Computed values

Within HSE06+D3, C₁₄H₂₄Si₂ (space group #12) (pressurized to 1.5 GPa) is found to have a lattice constant a of 13.43 Å, a lattice constant b of 10.16 Å, a lattice constant c of 5.380 Å, a density of 1.177 g/cm³, a mean distance to the nearest neighbour of 1.131 Å and a shortest distance from C to its first shell of neighbours of 1.081 Å. Experiment gives C14H24Si2 (C2/m) a = 14.083, b = 10.649, c = 5.723 Å (single crystal, 173 K, single-crystal X-ray diffraction, on the paper's own axes). Within r2SCAN, Ca2CuO3 (space group Immm) is found to have a lattice constant a of 3.248 Å, a lattice constant b of 3.785 Å, a lattice constant c of 12.10 Å, a density of 4.281 g/cm³, a mean distance to the nearest neighbour of 2.046 Å and a shortest distance from Ca to its first shell of neighbours of 2.309 Å. Experiment gives Ca2CuO3 (Immm) a = 3.259, b = 3.779, c = 12.239 Å (diffraction, on the paper's own axes) and a density of 4.21 g/cm³ (single crystal, X-ray density). Within r2SCAN, SnGe (space group Amm2) (-0.5% uniaxial strain along [100]) is found to have a lattice constant a of 5.517 Å, a lattice constant b of 10.68 Å, a lattice constant c of 6.287 Å, a density of 6.859 g/cm³, a mean distance to the nearest neighbour of 2.731 Å and a shortest distance from Sn to its first shell of neighbours of 2.757 Å. PbSnPd₄YMg (space group #12) (pressurized to 20 GPa) was studied in r2SCAN, where its lattice constant a equals 15.01 Å, its lattice constant b equals 4.504 Å, its lattice constant c equals 7.835 Å, its density equals 11.00 g/cm³, its mean distance to the nearest neighbour equals 2.675 Å and its shortest distance from Pd to its first shell of neighbours equals 2.579 Å. In₄SiS₃ (space group #69) was studied in r2SCAN, where its lattice constant a equals 7.901 Å, its lattice constant b equals 7.902 Å, its lattice constant c equals 11.18 Å, its density equals 5.554 g/cm³ and its mean distance to the nearest neighbour equals 2.771 Å. Zn₄BeS₅ (space group #160) was studied in r2SCAN, where its lattice constant a equals 3.741 Å, its lattice constant c equals 45.94 Å, its density equals 3.855 g/cm³ and its mean distance to the nearest neighbour equals 2.262 Å. Within r2SCAN, EuGe2-type barium disilicide ((112̄0) plane strained biaxially by -1.5%) is found to have a lattice constant a of 4.016 Å, a lattice constant c of 5.295 Å, a density of 4.296 g/cm³, a mean distance to the nearest neighbour of 2.693 Å, a shortest distance from Ba to its first shell of neighbours of 3.268 Å and a longest distance from Ba to its first shell of neighbours of 3.302 Å. As measured, BaSi2 (high-pressure form, EuGe2 type, P-3m1) has a density of 4.26 g/cm³. As measured, unstrained BaSi2 (P-3m1) has a = 4.065, c = 5.347 Å (polycrystal, powder XRD). Within HSE06+D3, C₁₈H₁₆Cl₂N₄Pd (space group #2) (pressurized to 1.5 GPa) is found to have a lattice constant a of 6.861 Å, a lattice constant b of 7.563 Å, a lattice constant c of 9.196 Å, a density of 1.952 g/cm³, a mean distance to the nearest neighbour of 1.200 Å and a shortest distance from Cl to its first shell of neighbours of 2.290 Å. As measured, C18H16Cl2N4Pd (P-1) has a = 7.166, b = 7.916, c = 9.529 Å (293 K, X-ray diffraction, on the paper's own axes). Within r2SCAN, PbCdSn4S6 (space group P2/m) (at 6 GPa) is found to have a lattice constant a of 6.957 Å, a lattice constant b of 3.989 Å, a lattice constant c of 9.642 Å, a density of 6.123 g/cm³ and a mean distance to the nearest neighbour of 2.771 Å. Within HSE06, Rb2Ag2ZrSe4 (space group C222) (at 4 GPa) is found to have a lattice constant a of 6.061 Å, a lattice constant b of 13.31 Å, a lattice constant c of 6.051 Å, a density of 5.401 g/cm³, a mean distance to the nearest neighbour of 2.759 Å and a shortest distance from Se to its first shell of neighbours of 2.528 Å. La2PtAs2 (space group P63/mmc) (+1.5% biaxial strain in the (0001) plane) was studied in r2SCAN, where its lattice constant a equals 4.441 Å, its lattice constant c equals 15.14 Å, its density equals 7.997 g/cm³, its mean distance to the nearest neighbour equals 2.901 Å, its shortest distance from La to its first shell of neighbours equals 3.126 Å and its longest distance from La to its first shell of neighbours equals 3.250 Å. VSCl (space group #12) (-2.4% [010] uniaxial strain) was studied in r2SCAN+D3(BJ), where its lattice constant a equals 11.95 Å, its lattice constant b equals 3.164 Å, its lattice constant c equals 5.733 Å, its density equals 3.655 g/cm³, its mean distance to the nearest neighbour equals 2.327 Å and its shortest distance from S to its first shell of neighbours equals 2.268 Å. Within r2SCAN, Sn₃Sb₂Se₆ (space group #162) is found to have a lattice constant a of 7.065 Å, a lattice constant c of 7.353 Å, a density of 5.609 g/cm³ and a mean distance to the nearest neighbour of 2.930 Å. Within r2SCAN, Mg₄SrO₅ (space group #12) ((001) plane strained biaxially by +4.5%) is found to have a lattice constant a of 10.57 Å, a lattice constant b of 3.193 Å, a lattice constant c of 7.827 Å, a density of 3.827 g/cm³, a mean distance to the nearest neighbour of 2.089 Å and a shortest distance from Sr to its first shell of neighbours of 2.413 Å. W₃Ta₂ (space group #166) (-1.5% [0001] uniaxial strain) was studied in r2SCAN, where its lattice constant a equals 4.573 Å, its lattice constant c equals 13.72 Å, its density equals 18.32 g/cm³, its mean distance to the nearest neighbour equals 2.733 Å, its shortest distance from Ta to its first shell of neighbours equals 2.737 Å and its longest distance from Ta to its first shell of neighbours equals 2.808 Å. Within PBEsol, Ni₂Au₅ (space group #139) (pressurized to 2 GPa) is found to have a lattice constant a of 2.864 Å, a lattice constant c of 25.50 Å, a density of 17.50 g/cm³, a mean distance to the nearest neighbour of 2.653 Å and a mean distance from the Au site to its 12 nearest neighbours of 2.841 Å. Within HSE06, Ca₅P₈ (space group #12) ((001) plane strained biaxially by +1%) is found to have a lattice constant a of 6.984 Å, a lattice constant b of 12.01 Å, a lattice constant c of 7.465 Å, a density of 2.506 g/cm³, a mean distance to the nearest neighbour of 2.452 Å and a shortest distance from P to its first shell of neighbours of 2.149 Å. As measured, Ca5P8 (C2/m) has a = 6.899, b = 11.883 Å (experimental cell quoted from ICSD 74854, on the paper's own axes). ZrHf₃O₈ (space group #115) ((110) plane strained biaxially by -1%) was studied in PBEsol, where its lattice constant a equals 3.550 Å, its lattice constant c equals 10.18 Å, its density equals 9.766 g/cm³, its mean distance to the nearest neighbour equals 2.063 Å, its shortest distance from Zr to its first shell of neighbours equals 2.071 Å and its longest distance from Zr to its first shell of neighbours equals 2.071 Å. Within PBEsol, Pt₆MnCr (space group #123) is found to have a lattice constant a of 3.873 Å, a lattice constant c of 7.724 Å, a density of 18.31 g/cm³ and a mean distance to the nearest neighbour of 2.726 Å. Within r2SCAN, RhNiCs₂S₄ (space group #13) is found to have a lattice constant a of 7.744 Å, a lattice constant b of 7.444 Å, a lattice constant c of 6.400 Å, a density of 5.183 g/cm³, a mean distance to the nearest neighbour of 2.626 Å and a β of the conventional cell of 105.2 °. PtMo₂S₆ (space group #12) (pressurized to 6 GPa) was studied in r2SCAN+D3(BJ), where its lattice constant a equals 14.75 Å, its lattice constant b equals 3.271 Å, its lattice constant c equals 6.593 Å, its density equals 6.225 g/cm³, its mean distance to the nearest neighbour equals 2.358 Å and its mean distance from the Mo site to its 6 nearest neighbours equals 2.418 Å. CsSe3 (space group P-1) (+2.4% uniaxial strain along [001]) was studied in r2SCAN, where its lattice constant a equals 4.785 Å, its lattice constant b equals 9.921 Å, its lattice constant c equals 12.41 Å, its density equals 4.201 g/cm³, its mean distance to the nearest neighbour equals 2.688 Å and its shortest distance from Se to its first shell of neighbours equals 2.326 Å. Within PBEsol, Al₃Ni₂Co₃Ti₂ (space group #99) (pressurized to 2 GPa) is found to have a lattice constant a of 2.830 Å, a lattice constant c of 14.81 Å, a density of 6.592 g/cm³, a mean distance to the nearest neighbour of 2.474 Å, a shortest distance from Ni to its first shell of neighbours of 2.462 Å and a longest distance from Ni to its first shell of neighbours of 2.867 Å. Within r2SCAN, MgLuPd4In2 (space group R-3m) (+0.75% uniaxial strain along [0001]) is found to have a lattice constant a of 4.639 Å, a lattice constant c of 22.78 Å, a density of 10.03 g/cm³, a mean distance to the nearest neighbour of 2.792 Å, a shortest distance from Pd to its first shell of neighbours of 2.776 Å and a longest distance from Pd to its first shell of neighbours of 3.367 Å. Within HSE06+D3, C7H7IN2S (space group P-1) (at 2 GPa) is found to have a lattice constant a of 5.086 Å, a lattice constant b of 8.422 Å, a lattice constant c of 9.543 Å, a density of 2.304 g/cm³ and a mean distance to the nearest neighbour of 1.199 Å. Within r2SCAN, Ti₃SiB (space group #63) (pressurized to 2 GPa) is found to have a lattice constant a of 3.337 Å, a lattice constant b of 9.985 Å, a lattice constant c of 8.396 Å, a density of 4.333 g/cm³, a mean distance to the nearest neighbour of 2.268 Å and a shortest distance from B to its first shell of neighbours of 2.168 Å. Within r2SCAN, BaCu4Se3 (space group Cmcm) is found to have a lattice constant a of 4.105 Å, a lattice constant b of 15.09 Å, a lattice constant c of 10.35 Å, a density of 6.515 g/cm³, a mean distance to the nearest neighbour of 2.523 Å and a shortest distance from Cu to its first shell of neighbours of 2.384 Å. Within HSE06+D3, bismuth selenoiodide (BiSeI) (space group #11) (remark: doubtful: two programs disagree under rev-vdW-DF2) is found to have a lattice constant a of 6.913 Å. Within r2SCAN+D3(BJ), C34H28N4 (space group C2/m) (at 6 GPa) is found to have a lattice constant a of 18.23 Å, a lattice constant b of 5.985 Å, a lattice constant c of 11.60 Å, a density of 1.621 g/cm³, a mean distance to the nearest neighbour of 1.159 Å and a shortest distance from N to its first shell of neighbours of 1.150 Å. Measurements on C34H28N4 (C2/m) find b = 6.837 Å (single crystal, 296 K, single-crystal X-ray diffraction, on the paper's own axes). Within r2SCAN, YNi2Ga (space group P63/mmc) (-1.5% biaxial strain in the (0001) plane) is found to have a lattice constant a of 4.048 Å, a lattice constant c of 9.019 Å, a density of 7.163 g/cm³, a mean distance to the nearest neighbour of 2.495 Å, a shortest distance from Ga to its first shell of neighbours of 2.397 Å and a longest distance from Ga to its first shell of neighbours of 2.397 Å. Within HSE06, Al₅Sb₃Te₃ (space group #25) ((001) plane strained biaxially by +1%) is found to have a lattice constant a of 4.334 Å, a lattice constant b of 13.00 Å, a lattice constant c of 6.107 Å, a density of 4.261 g/cm³, a mean distance to the nearest neighbour of 2.631 Å and a shortest distance from Te to its first shell of neighbours of 2.562 Å. NiCoB₂ (space group #38) was studied in PBEsol, where its lattice constant a equals 2.976 Å, its lattice constant b equals 2.871 Å, its lattice constant c equals 7.216 Å, its density equals 7.502 g/cm³ and its mean distance to the nearest neighbour equals 1.932 Å.